Computed values

Within r2SCAN+rVV10, Ba2CdGe2O7 in P-421m is found to have a volume of 17.1 Å^3/atom.
Within r²SCAN, intermetallic Pr4Cu3Bi8 in P-42m, No. 111 is found to have a volume of 27.7 Å^3/atom.
Within r2SCAN+rVV10, RbZnScS3 in Cmcm is found to have a volume of 23.2 Å^3/atom.
WZ aluminium arsenide was studied in HSE06+D3, where its volume equals 22.1 Å^3/atom. As measured, AlAs (F-43m) has a volume of 22.67 Å³/atom (diffraction).